Calculated properties

Q: What does revPBE give for a WCo3(111) slab (space group Pm-3m) (8.3 Å thick film)?
A: The net moment is 0.34 μB per atom.

Task: estimate the DFT (LDA) result for CuFeI4 (space group P2/m).
Answer: net moment 0.75 μB per atom

Task: estimate the DFT-PBEsol result for B20 MnSi (space group P213).
Answer: net moment 0.45 μB per atom
In experiments on it, the saturation moment per atom is 0.2 μB (cubic B20, single crystal, SQUID magnetometry).

Q: What does DFT-PBE give for a CrS2(110) slab (space group I-42d) (7.2 Å thick film) (remark: doubtful: the cells may differ in a second way, such as a distortion that only some of them made, so their differences needn't come from the stated change)?
A: The net moment is 0.57 μB per atom.

Q: What does optB88-vdW give for FeNi4 (space group C2/m)?
A: The net moment is 1.02 μB per atom.
Measurements on Fe0.2Ni0.8 (alloy, Fm-3m) find a saturation moment per atom of 1.04 μB.

Task: estimate the DFT-r2SCAN result for a film with its surfaces parallel to the (001) planes of NiS (~14 Å thick, outermost S replaced by O).
Answer: net moment 0.51 μB per atom

Task: estimate the DFT (LDA) result for Ru2CoNiAl2 (space group P2/m).
Answer: net moment 0.00 μB per atom

Q: What does DFT-PBE give for a FeCo3B2(110) slab (space group Fmm2) (3.6 Å thick film)?
A: The net moment is 1.04 μB per atom.

Task: estimate the DFT-PBE result for NdY (space group R-3m) (remark: not the ground state).
Answer: net moment 1.96 μB per atom

Task: estimate the LDA+U result for Li2MnO2F (space group Cc).
Answer: net moment 0.67 μB per atom

Q: What does WC give for the (111) surface of L12 Ni3Fe (space group Pm-3m) (10.2 Å film)?
A: The net moment is 1.22 μB per atom.

Task: estimate the PBE+D3(BJ) result for a freestanding sheet of VSSe (space group P6_3mc) (4 monolayers).
Answer: net moment 0.28 μB per atom

Task: estimate the DFT-PBE result for a film with its surfaces parallel to the (10-10) planes of MnZnTe2 (~11 Å thick, outermost Te replaced by Se).
Answer: net moment 1.23 μB per atom

Task: estimate the DFT-PBEsol result for a freestanding sheet of Mn2SbPSe6 (space group R3) (layer number N = 1).
Answer: net moment 0.80 μB per atom

Q: What does DFT (LDA) give for a PdPt2Co3O6(010) slab (space group C2/m) (12.7 Å thick film)?
A: The net moment is 0.10 μB per atom.

Task: estimate the DFT-r2SCAN result for L10 NiFe (space group P4/mmm).
Answer: net moment 1.74 μB per atom
In the lab, Fe0.5Ni0.5 (alloy, Fm-3m) shows a saturation moment per atom of 1.65 μB (magnetisation).

Task: estimate the DFT-PBEsol result for a FeCoTe2(100) slab (space group Imm2) (7.9 Å thick film).
Answer: net moment 0.42 μB per atom

Q: What does DFT-PBEsol give for beta-FeB?
A: The net moment is 0.56 μB per atom.
Measurements on it find a saturation moment per atom of 0.55 μB (beta-FeB type, 4 K, magnetometry).

Task: estimate the DFT-PBEsol result for the (010) surface of Fe3Co (space group Cmmm) (8.1 Å film).
Answer: net moment 2.41 μB per atom

Q: What does DFT-PBE give for a MnFeNi(110) slab (space group I4mm) (3.5 Å thick film) (remark: not the ground state)?
A: The net moment is 2.49 μB per atom.

Task: estimate the DFT-PBE result for a EuSrO2(110) slab (space group P4/mmm) (5.1 Å thick film).
Answer: net moment 1.72 μB per atom

Q: What does DFT-PBEsol give for rock-salt CoH?
A: The net moment is 0.57 μB per atom.

Q: What does DFT (LDA) give for Pt2Ni3 (space group C2/m)?
A: The net moment is 0.51 μB per atom.

Q: What does r²SCAN+rVV10 give for a CoPd(10-10) slab (space group R-3m) (3.9 Å thick film)?
A: The net moment is 1.22 μB per atom.

Q: What does RPBE give for a sheet of 1T-CrTe2 (space group P-3m1) (4 layers)?
A: The net moment is 0.82 μB per atom.

Task: estimate the DFT-PBE result for a film with its surfaces parallel to the (100) planes of FeCoNi (thickness ≈ 12 Å, indexed as {0001} in the underlying hexagonal cell).
Answer: net moment 1.45 μB per atom

Q: What does r²SCAN+rVV10 give for a freestanding sheet of HfVSe4 (space group P2/m) (2 monolayers)?
A: The net moment is 0.19 μB per atom.

Q: What does DFT (LDA) give for a tetragonal rutile VO2(100) slab (4.5 Å thick film)?
A: The net moment is 0.33 μB per atom.

Q: What does DFT-r2SCAN give for a L11 NiCu(11-20) slab (3.7 Å thick film)?
A: The net moment is 0.38 μB per atom.

Task: estimate the DFT (LDA) result for NaMnP (space group P4/nmm).
Answer: net moment 0.44 μB per atom

Task: estimate the DFT-r2SCAN result for Co2Ni (space group P-3m1).
Answer: net moment 1.41 μB per atom

Task: estimate the PBE+rVV10L result for a freestanding sheet of Fe2PBr (space group P4mm) (3 monolayers).
Answer: net moment 1.15 μB per atom